Computed values

Compound & Space group & System & Method & Remark & Result & experimental value \\
\hline
tetragonal YFe$_{2}$Ga$_{2}$C & P4/mmm & -3% (001) biaxial strain & HSE06 & - & calculated band-gap energy 0.00 eV & - \\
rhombohedral ordered Mg$_{0.5}$Hg$_{0.5}$O & R$\bar{3}$m & - & AFQMC & - & energy of cohesion 3.607 eV/atom & - \\
Na3MoO3F3 & R3 & - & r²SCAN & - & atomic volume 13.1 A^3/atom & volume = 13.31 Å³/atom (diffraction) \\
orthorhombic NbMoB$_{2}$ & Amm2 & - & HSE03 & - & average DOS within approximately ±0.2 eV of the Fermi level 0.339 states/eV per atom; Fermi velocity averaged over the Fermi surface 6.380 10⁵ m/s & - \\
tetragonal MoNiCu$_{2}$ & P4mm & - & MS-B86bl & - & calculated band-gap energy 0.00 eV & - \\
triclinic Zn$_{4}$SeS$_{3}$F$_{4}$ & P1 & - & HSE06 & - & calculated band-gap energy 3.13 eV & - \\
RhPd2In3 & P4/mmm & - & PBEsol & - & average DOS within approximately ±0.2 eV of the Fermi level 0.456 states/eV per atom; second-order elastic constant C$_{11}$ 153.1 GPa; second-order elastic constant C$_{12}$ 157.6 GPa; second-order elastic constant C$_{13}$ 139.6 GPa; second-order elastic constant C$_{33}$ 166.4 GPa; second-order elastic constant C$_{44}$ 71.38 GPa & - \\
Zr4CdGa & I422 & - & HSEsol+SOC & - & calculated band-gap energy 0.00 eV & - \\
LiAlS2 & R-3m & - & r²SCAN & - & electron effective mass 0.52 m_e & - \\
calcite (calcium carbonate) & - & - & LDA & - & atomic volume 11.6 A^3/atom & volume = 12.20 Å³/atom (diffraction) \\
monoclinic ordered Zn$_{0.5}$Hg$_{0.5}$Se & Cm & +2% strain along [001], no Poisson relaxation & HSE06 & - & calculated minimum direct energy gap 0.846 eV & - \\
orthorhombic ordered Ge$_{0.625}$Si$_{0.375}$ & Amm2 & - & r²SCAN & - & E$_{f}$ 0.01 eV/atom & - \\
YSc6AlN8 & Cmmm & - & HSE06 & - & calculated minimum direct energy gap 1.112 eV & - \\
rhombohedral GaSbAs$_{2}$ & R$\bar{3}$m & - & PBEsol & - & E$_{f}$ -0.02 eV/atom & - \\
AgGa2PSe2 & I-4m2 & - & PBEsol & - & atomic volume 22.8 A^3/atom & - \\
Cs3Ag3Sb2 & R-3m & - & DD-RSH-CAM & - & calculated band-gap energy 2.14 eV & - \\
TaMo2 & P4/mmm & - & LDA & - & E$_{f}$ -0.16 eV/atom & - \\
cubic Ti$_{6}$In$_{2}$O & Fm$\bar{3}$m & - & HSE06 & - & calculated band-gap energy 0.39 eV & - \\
TiTaN2 & P-3m1 & - & r²SCAN & - & E$_{f}$ -1.37 eV/atom & - \\
CaMnSi2O6 & R-3 & -1% uniaxial strain along [11-20] & r²SCAN & - & calculated band-gap energy 1.72 eV & - \\
TaHfW4Mo2 & P-4m2 & - & LDA & doubtful: it includes the strain energy of another functional's geometry & E$_{f}$ -0.06 eV/atom & - \\
orthorhombic PtNO$_{2}$F$_{6}$ & Cmmm & - & HSE06+D3(BJ) & doubtful: it relaxed to a cell whose proportions differ from the given one's by over 8% & magnetic moment 0.10 μB per atom & - \\
tetragonal Zr$_{2}$Si (dizirconium silicide) & I4/mcm & - & PBEsol & - & average DOS within approximately ±0.2 eV of the Fermi level 0.544 states/eV per atom; arithmetic mean of the Voigt and Reuss shear moduli 93.41 GPa; E$_{Hill}$ 227.5 GPa; second-order elastic constant C$_{11}$ 233.9 GPa; second-order elastic constant C$_{12}$ 78.42 GPa; second-order elastic constant C$_{13}$ 83.21 GPa & - \\
trigonal SrMg$_{2}$Bi$_{2}$ & P$\bar{3}$m1 & - & PBEsol & without LO-TO splitting & highest phonon wavenumber at q = 0 (without LO–TO splitting) 227 cm^-1 & - \\
Al4PAs3 & Pmm2 & - & r²SCAN & - & lowest optical-branch frequency at the BZ center (negative for an imaginary mode) 93.29 cm^-1; average κ$_{L}$ at 300 K 57.13 W/(m K); κ$_{l}$,avg (300 K, no isotope scattering) 57.13 W/(m K) & - \\
tetragonal AgCoSe$_{2}$ & I$\bar{4}$2d & - & LDA & - & E$_{f}$ -0.04 eV/atom & - \\
orthorhombic BaLi$_{3}$ & Pmmm & - & r²SCAN & - & VRH Poisson's ratio 0.216; isotropic aggregate V$_{P}$ 3.103 km s⁻¹; v$_{t}$ (polycrystal) 1.867 km s⁻¹; Debye temperature Θ$_{D}$ from the average sound velocity 193.4 K & - \\
MgP2O6 & P-31m & - & SevenNet-0 (machine-learned potential) & - & B$_{0}$ 69 GPa & - \\
HgZn3Se2Te2 & R3m & - & MACE-MPA-0 (machine-learned potential) & - & B$_{0}$ 44 GPa & - \\
orthorhombic Zr$_{3}$C & Immm & - & LDA & - & average DOS within approximately ±0.2 eV of the Fermi level 0.876 states/eV per atom; Fermi velocity averaged over the Fermi surface 2.785 10⁵ m/s & - \\
orthorhombic IrPtAl$_{2}$ & Cmmm & - & vdW-DF-cx & - & calculated band-gap energy 0.00 eV & - \\
monoclinic KRbLaYTe$_{4}$ & P2/m & -1.6% (001) biaxial strain & DD-RSH-CAM & - & calculated band-gap energy 2.36 eV & - \\